{"compound": "KNa2AuO2", "space_group": "Imm2", "method": "MACE-MPA-0 (machine-learned potential)", "volume per atom [Å³ per atom]": 21.3, "observed": "KNa2AuO2 (Pnnm): volume = 18.71 Å³/atom (diffraction)"}
{"compound": "orthorhombic Ti3VSi2Ge2", "space_group": "Pmmm, No. 47", "system": "-1.6% biaxial strain in the (001) plane", "method": "PET-MAD-S 1.6 (machine-learned potential)", "volume per atom [Å³ per atom]": 14.5}
{"compound": "zinc-blende cadmium sulfide", "system": "+1.5% uniaxial strain along [111]", "method": "revPBE+D3", "volume per atom [Å³ per atom]": 24.7, "observed": "unstrained CdS (F-43m): volume = 24.81 Å³/atom (diffraction)"}
{"compound": "hexagonal MgFe6Ga6", "space_group": "P6/mmm, No. 191", "method": "PBEsol", "volume per atom [Å³ per atom]": 13.3}